Simulation summary

Task: estimate the r2SCAN+D3(BJ) result for Ga4SSe3 (space group #31).
Answer: calculated maximum bandgap in the neighbourhood of the Fermi energy 1.524 eV and calculated energy separation between the highest filled and lowest empty states 1.524 eV

Q: What does r2SCAN give for neutral antisite Al on the As sublattice (next to 1 Al and 3 In) in Al2As6GaIn3 (space group #8) (36-atom supercell) (remark: doubtful)?
A: The calculated maximum bandgap in the neighbourhood of the Fermi energy is 0.256 eV.

Task: estimate the HLE17 result for the (001) surface of PtS2 (space group Fd-3m) (7.5 Å film).
Answer: CBM depth below vacuum 6.84 eV

Task: estimate the DD-r2SCANH result for Br2Cl2Cs2Pb (space group #139).
Answer: calculated Eg 4.62 eV

Q: What does r2SCAN give for a Co dopant on a Mn site in Al12Mn (space group #204) (1-in-4 replacement)?
A: The energy of substitution is -0.03 eV.

Task: estimate the SevenNet-l3i5+D3(BJ) (machine-learned potential) result for a Li dopant on an Al site in AlSb (1-in-27 replacement).
Answer: energy of substitution -0.67 eV

Task: estimate the PBEsol result for NiO4W (space group #14).
Answer: incompressibility 197 GPa
When NiO4W (monoclinic wolframite, P2/c) is measured, the bulk modulus is 137 GPa (powder, high-pressure synchrotron XRD).

Q: What does r2SCAN give for the (001) face of CaP2Pd4 (space group #136) (3.7 Å slab)?
A: The surface energy is 1.20 J/m².

Q: What does SOGGA11 give for As substituting for Ge (site 1 of 2) in Mn3Fe3Ge2 (space group P-6m2) (1 in 6)?
A: The DOS within ~0.4 eV of EF is 1.211 states/eV per atom, the degree of spin polarisation around EF is 3.63 % and the largest local spin magnetic moment μ_spin is 1.978 μB.

Q: What does r2SCAN+D3(BJ) give for the (100) face of Br5Cs2MoO (space group #107) (3.7 Å slab)?
A: The ionization potential is 5.82 eV.

Task: estimate the PBEsol result for neutral antisite Cu on the Al sublattice (site 1 of 7) in Al7CuPt4 (space group #160) (48-atom supercell, referenced to the pure elements).
Answer: energy of formation 1.47 eV

Q: What does r2SCAN give for In2Se (space group #194)?
A: The DOS within ~0.2 eV of EF is 0.302 states/eV per atom.

Task: estimate the PBEsol result for the (110) face of NbSi4Ti (space group #22) (6.2 Å slab).
Answer: vacuum work function 4.24 eV

Task: estimate the PBEsol result for the (110) face of NbSnTi2 (space group #40) (8.5 Å slab).
Answer: DOS within ~0.2 eV of EF 1.350 states/eV per atom

Task: estimate the PET-OMat-S (machine-learned potential) result for the (10-10) face of Cu2Ti (space group #191) (10.9 Å slab).
Answer: surface energy 2.01 J/m²

Task: estimate the PBEsol result for an As dopant on a Ti site in C15 Co2Ti (space group #227) (1-in-8 replacement).
Answer: DOS within ~0.4 eV of EF 1.397 states/eV per atom, degree of spin polarisation around EF -10.41 %, M_tot per cell 3.317 μB and largest local spin magnetic moment μ_spin 0.312 μB

Q: What does optB88-vdW give for a Ga dopant on an In site (site 2 of 3) in Al2In3PSb4 (space group #8) (1-in-9 replacement) (remark: doubtful: it includes the strain energy of another functional's geometry)?
A: The energy of substitution is -0.14 eV.

Task: estimate the PBEsol result for a neutral O vacancy in LiVO2 (space group I41/amd) (32-atom cell, from the pure elements) (remark: doubtful).
Answer: energy of formation 5.37 eV

Q: What does r2SCAN give for CuNiV2O7 (space group Cc)?
A: The θD from elastic constants is 413.7 K.

Q: What does HISS give for Ge2N2O (space group #8)?
A: The calculated maximum bandgap in the neighbourhood of the Fermi energy is 5.663 eV and the calculated energy separation between the highest filled and lowest empty states is 5.663 eV.

Task: estimate the r2SCAN result for the (001) face of Co2Fe (space group #12) (7.9 Å slab).
Answer: calculated Eg 0.00 eV

Q: What does TM give for a Cd dopant on a Hg site in HgMg2Se3 (space group #9) (1-in-6 replacement) (remark: doubtful: it includes the strain energy of another functional's geometry)?
A: The energy of substitution is -0.83 eV.

Task: estimate the vdW-DF-C09 result for the (001) face of BiGaO3 (space group #14) (11.3 Å slab).
Answer: ionization potential 5.80 eV

Q: What does PBEsol give for Zr4MoGa3 (space group I4/mcm)?
A: The enthalpy of formation is -0.52 eV atom⁻¹.